DFT results

According to r²SCAN+rVV10, MgHgCd2Se4 [I-42m] has a highest principal lattice thermal conductivity (LTC) at 300 K from an r2SCAN phonon BTE calculation of 1.39 W m-1 K-1.
At the r²SCAN+rVV10 level, In3Ta2O6 [P63/mcm] shows a total magnetic moment per atom of 0.00 Bohr magnetons per atom.
According to r²SCAN, for the best-conducting or the mean polarisation, CsNa2As4 [P4/mmm, tetragonal] has a lowest plasmon excitation energy (polarization-averaged or polarized along the best-conducting direction) of 4.73 eV.
At the r²SCAN+rVV10 level, the (102) surface of Ga2SnTe [I-42d] shows a surface energy per unit area of 0.65 J/m^2.
According to r2SCAN, a (001)-oriented surface of Y2ScIrS6 [P21/c, monoclinic] has a surface energy per unit area of 0.80 J/m^2.
At the HSE06 level, Sr2PbO4 [Pbam, orthorhombic] shows a calculated band gap of 2.62 eV. In experiments on it, the band gap is 1.75 eV (orthorhombic Pbam, powder, 300 K, UV-Vis diffuse reflectance).
According to HSE06, Ga4Ge3SiSe4 [R-3m] has a calculated smallest direct gap of 1.20 eV and a calculated Eg (with SOC) of 1.17 eV.
At the r2SCAN level, Ba7Ru2O12 [P21, monoclinic] shows an E_f of -2.36 eV/atom.
According to r2SCAN, Bi2O2(TeO3) [C2, monoclinic] has an electronic dielectric constant of 5.30.
At the r²SCAN+U+rVV10 level, LiCuO2 [Fd-3m, cubic] shows an E_f of -1.25 eV/atom.
At the r²SCAN+rVV10 level, Cd2TeSe [I-42d, tetragonal] shows a total magnetic moment per atom of 0.00 Bohr magnetons per atom.
At the r2SCAN level, NaGaTe2 [Pmc21] shows a static k value of 8.4.